DFT results

Within r2SCAN+rVV10, the indium gallium aluminum arsenide In2Ga3AlAs6 in Pmn21 is found to have an E_form of -0.42 eV per atom.

Within DFT-r2SCAN, BaLaPt4 in F-43m is found to have an E_form of -0.98 eV per atom.

B3O8Tc in P21 was studied in r2SCAN+rVV10, where its E_form equals -2.06 eV per atom.

the calcium hafnium zirconium oxide Ca3HfZrO7 in P21 was studied in DFT-r2SCAN, where its E_form equals -3.55 eV per atom.

the potassium bismuth telluride KBiTe2 in R-3m was studied in DFT-r2SCAN, where its E_form equals -0.74 eV per atom.

Within DFT-r2SCAN, KN6Sr2TaTi2 in P4/nmm is found to have an E_form of -1.41 eV per atom.

intermetallic Cs3IrSn12 in Fm-3 was studied in r2SCAN+rVV10, where its E_form equals -0.14 eV per atom.

When ZrAl2 (P63/mmc) is measured, the formation enthalpy is -169 kJ/mol (give or take 0.023, at 298 K, by solution calorimetry). ZrAl2 in P6/mmm was studied in DFT-r2SCAN, where its E_form equals -0.49 eV per atom.

Within DFT-r2SCAN, ordered CaSn0.5Ge0.5S2 in Cm is found to have an E_form of -1.38 eV per atom.

Within DFT-r2SCAN, intermetallic Mn9Cu2Al5 in P4mm is found to have an E_form of -0.21 eV per atom.

magnesium orthotellurate (Mg3TeO6) in C2/c was studied in DFT-r2SCAN, where its E_form equals -2.29 eV per atom.

Within DFT-r2SCAN, Cu5S3 in C2/m (no spin) is found to have an E_form of -0.23 eV per atom.

AlCrS3 in Cmc21 was studied in r2SCAN+rVV10, where its E_form equals -1.15 eV per atom.

As measured, PtAl (P213) has a formation enthalpy of -199.9 kJ/mol (quoted from the de Boer and Pretorius compilations). Within DFT-r2SCAN, B20 PtAl in P213 is found to have an E_form of -1.11 eV per atom.

Within DFT-r2SCAN, ordered Mg0.5Hg0.5O in R-3m is found to have an E_form of -1.69 eV per atom.

CuSc2Ti5O14 in P-1 was studied in r2SCAN+U, where its E_form equals -3.18 eV per atom.

B4Bi2Zr3 in P-3m1 was studied in r2SCAN+rVV10, where its E_form equals -0.78 eV per atom.

Within DFT-r2SCAN, Zr2Ta4InC4Bi in P3m1 is found to have an E_form of -0.64 eV per atom.

CaCuGaLaO5 in Cm was studied in DFT-r2SCAN, where its E_form equals -2.51 eV per atom.

Y9AcN10 in P4/nmm was studied in DFT-r2SCAN, where its E_form equals -1.86 eV per atom.

intermetallic Er6Mg23 in Fm-3m was studied in DFT-r2SCAN, where its E_form equals -0.05 eV per atom.

the hafnium titanium nitride HfTi2N3 in P-3m1 was studied in DFT-r2SCAN, where its E_form equals -1.90 eV per atom.

CoTa2F12·2H2O in P-1 was studied in r2SCAN+rVV10, where its E_form equals -2.65 eV per atom.

Within r2SCAN+rVV10, As3Nd2Se in P21/m is found to have an E_form of -1.40 eV per atom.